DFT results

formula	symmetry	method	result	experiment
cubic hafnium oxysulfide	P213	r2SCAN	electron density-of-states effective mass 4.27 mₑ; electron effective mass in the lightest direction 1.26 mₑ; electron effective mass in the heaviest direction 1.26 mₑ; energy separation to the next conduction band at the CBM 0.10 eV; hole density-of-states effective mass 2.49 mₑ; effective hole mass mh* along the direction of smallest mass 1.28 mₑ	-
trigonal copper(I) iodide	P3m1	r2SCAN+D4	electron density-of-states effective mass 0.26 mₑ; minimum CB to CB+1 separation ΔE_min around the CBM 0.64 eV; electron effective mass in the lightest direction 0.19 mₑ; electron effective mass in the heaviest direction 0.31 mₑ; energy separation to the next conduction band at the CBM 1.02 eV; hole density-of-states effective mass 3.64 mₑ	CuI (F-43m): electron mass = 0.33 m_e (from emission band temperature shift, exciton-electron collision emission)
BiCuS2	Pnma	r2SCAN+D4	electron density-of-states effective mass 1.945 mₑ; electron effective mass in the lightest direction 0.331 mₑ; electron effective mass in the heaviest direction 0.965 mₑ; energy separation to the next conduction band at the CBM 0.42 eV; hole density-of-states effective mass 3.459 mₑ; effective hole mass mh* along the direction of smallest mass 1.79 mₑ	-
tetragonal strontium zirconate	-	r2SCAN	electron density-of-states effective mass 1.60 mₑ; electron effective mass in the lightest direction 0.50 mₑ; electron effective mass in the heaviest direction 0.89 mₑ; energy separation to the next conduction band at the CBM 0.00 eV; hole density-of-states effective mass 8.02 mₑ; effective hole mass mh* along the direction of smallest mass 1.68 mₑ	-
orthorhombic boron thiophosphate	I222	r2SCAN	electron density-of-states effective mass 1.81 mₑ; electron effective mass in the lightest direction 1.16 mₑ; electron effective mass in the heaviest direction 1.21 mₑ; energy separation to the next conduction band at the CBM 1.04 eV; hole density-of-states effective mass 4.08 mₑ; effective hole mass mh* along the direction of smallest mass 0.89 mₑ	-
rhombohedral InAlO3	R3c	r2SCAN	electron density-of-states effective mass 0.32 mₑ; electron effective mass in the lightest direction 0.31 mₑ; electron effective mass in the heaviest direction 0.35 mₑ; energy separation to the next conduction band at the CBM 2.14 eV; hole density-of-states effective mass 7.54 mₑ; effective hole mass mh* along the direction of smallest mass 2.45 mₑ	-
rhombohedral Sn2SI2	R-3m	r2SCAN	electron density-of-states effective mass 0.29 mₑ; electron effective mass in the lightest direction 0.27 mₑ; electron effective mass in the heaviest direction 0.44 mₑ; energy separation to the next conduction band at the CBM 0.79 eV; hole density-of-states effective mass 0.24 mₑ; effective hole mass mh* along the direction of smallest mass 0.22 mₑ	-
wurtzite-stannite Cu2MgSiSe4	-	r2SCAN	electron density-of-states effective mass 0.177 mₑ; electron effective mass in the lightest direction 0.175 mₑ; electron effective mass in the heaviest direction 0.202 mₑ; energy separation to the next conduction band at the CBM 0.68 eV; hole density-of-states effective mass 1.217 mₑ; effective hole mass mh* along the direction of smallest mass 0.408 mₑ	-
SrB4O7	Pmn21	r2SCAN	electron density-of-states effective mass 1.39 mₑ; electron effective mass in the lightest direction 1.20 mₑ; electron effective mass in the heaviest direction 2.10 mₑ; energy separation to the next conduction band at the CBM 0.38 eV; hole density-of-states effective mass 10.42 mₑ; effective hole mass mh* along the direction of smallest mass 2.48 mₑ	-
rhombohedral LiTaN2	R-3m	r2SCAN+rVV10	electron density-of-states effective mass 1.43 mₑ; electron effective mass in the lightest direction 0.48 mₑ; electron effective mass in the heaviest direction 0.80 mₑ; energy separation to the next conduction band at the CBM 3.37 eV; hole density-of-states effective mass 3.51 mₑ; effective hole mass mh* along the direction of smallest mass 0.77 mₑ	-
orthorhombic bismuth triiodide	Cmcm	r2SCAN+D4	electron density-of-states effective mass 2.55 mₑ; minimum CB to CB+1 separation ΔE_min around the CBM 0.00 eV; electron effective mass in the lightest direction 0.61 mₑ; electron effective mass in the heaviest direction 2.75 mₑ; energy separation to the next conduction band at the CBM 0.05 eV; hole density-of-states effective mass 2.76 mₑ	-
tetragonal Bi3O2S2Cl	P4/nmm	r2SCAN+rVV10	electron density-of-states effective mass 1.16 mₑ; electron effective mass in the lightest direction 0.17 mₑ; electron effective mass in the heaviest direction 10.38 mₑ; energy separation to the next conduction band at the CBM 0.15 eV; hole density-of-states effective mass 1.04 mₑ; effective hole mass mh* along the direction of smallest mass 0.13 mₑ	-
trigonal Sr2PbSe3	P-3m1	r2SCAN+rVV10	electron density-of-states effective mass 0.33 mₑ; electron effective mass in the lightest direction 0.23 mₑ; electron effective mass in the heaviest direction 0.90 mₑ; energy separation to the next conduction band at the CBM 1.38 eV; hole density-of-states effective mass 0.54 mₑ; effective hole mass mh* along the direction of smallest mass 0.44 mₑ	-
ScOI	R-3m	r2SCAN+D4	electron density-of-states effective mass 4.24 mₑ; minimum CB to CB+1 separation ΔE_min around the CBM 0.93 eV; electron effective mass in the lightest direction 1.06 mₑ; electron effective mass in the heaviest direction 37.04 mₑ; energy separation to the next conduction band at the CBM 1.02 eV; hole density-of-states effective mass 1.77 mₑ	-
cubic RhSbTe	P213	r2SCAN	electron density-of-states effective mass 3.80 mₑ; smallest principal electron effective mass from r2SCAN 1.31 mₑ; maximum eigenvalue of the r2SCAN electron effective mass tensor 1.31 mₑ; energy separation to the next conduction band at the CBM 0.05 eV; hole density-of-states effective mass 1.63 mₑ; effective hole mass mh* along the direction of smallest mass 0.30 mₑ	-
monoclinic Ba2BiTaO6	C2/m	r2SCAN	electron density-of-states effective mass 0.60 mₑ; electron effective mass in the lightest direction 0.42 mₑ; electron effective mass in the heaviest direction 1.09 mₑ; energy separation to the next conduction band at the CBM 0.35 eV; hole density-of-states effective mass 0.84 mₑ; effective hole mass mh* along the direction of smallest mass 0.41 mₑ	-
monoclinic Hf2Se3S3	Pm	r2SCAN+D4	electron density-of-states effective mass 1.76 mₑ; minimum CB to CB+1 separation ΔE_min around the CBM 0.48 eV; electron effective mass in the lightest direction 0.10 mₑ; electron effective mass in the heaviest direction 34.31 mₑ; energy separation to the next conduction band at the CBM 0.52 eV; hole density-of-states effective mass 3.80 mₑ	-
BaPb2P2	P63/mmc	r2SCAN+rVV10	electron density-of-states effective mass 0.13 mₑ; electron effective mass in the lightest direction 0.12 mₑ; electron effective mass in the heaviest direction 0.20 mₑ; energy separation to the next conduction band at the CBM 0.33 eV; hole density-of-states effective mass 0.23 mₑ; effective hole mass mh* along the direction of smallest mass 0.14 mₑ	-
orthorhombic LiMn2CuAs2	Ibam	r2SCAN	electron density-of-states effective mass 1.89 mₑ; electron effective mass in the lightest direction 0.80 mₑ; electron effective mass in the heaviest direction 1.99 mₑ; energy separation to the next conduction band at the CBM 0.02 eV; hole density-of-states effective mass 2.05 mₑ; effective hole mass mh* along the direction of smallest mass 0.72 mₑ	-
beta-BiI	C2/m	r2SCAN+rVV10	electron density-of-states effective mass 0.38 mₑ; electron effective mass in the lightest direction 0.11 mₑ; electron effective mass in the heaviest direction 2.27 mₑ; energy separation to the next conduction band at the CBM 0.63 eV; hole density-of-states effective mass 1.53 mₑ; effective hole mass mh* along the direction of smallest mass 0.52 mₑ	electron mass = 0.15 m_e (2.6e+18 carriers per cm³, in the basal plane, Shubnikov-de Haas cyclotron mass)
monoclinic NiCr2S4	C2/m	r2SCAN+rVV10	electron density-of-states effective mass 1.73 mₑ; electron effective mass in the lightest direction 1.00 mₑ; electron effective mass in the heaviest direction 2.96 mₑ; energy separation to the next conduction band at the CBM 0.34 eV; hole density-of-states effective mass 1.86 mₑ; effective hole mass mh* along the direction of smallest mass 0.60 mₑ	-
chalcopyrite cadmium silicon arsenide	-	r2SCAN+rVV10	electron density-of-states effective mass 0.08 mₑ; electron effective mass in the lightest direction 0.08 mₑ; electron effective mass in the heaviest direction 0.09 mₑ; energy separation to the next conduction band at the CBM 0.23 eV; hole density-of-states effective mass 0.31 mₑ; effective hole mass mh* along the direction of smallest mass 0.17 mₑ	-
rhombohedral AuCrSeS	R3m	r2SCAN+rVV10	electron density-of-states effective mass 2.09 mₑ; electron effective mass in the lightest direction 0.53 mₑ; electron effective mass in the heaviest direction 0.72 mₑ; energy separation to the next conduction band at the CBM 0.82 eV; hole density-of-states effective mass 0.91 mₑ; effective hole mass mh* along the direction of smallest mass 0.50 mₑ	-
orthorhombic NaZnScTe3	Cmcm	r2SCAN+rVV10	electron density-of-states effective mass 1.03 mₑ; electron effective mass in the lightest direction 0.30 mₑ; electron effective mass in the heaviest direction 2.54 mₑ; energy separation to the next conduction band at the CBM 0.20 eV; hole density-of-states effective mass 1.14 mₑ; effective hole mass mh* along the direction of smallest mass 0.27 mₑ	-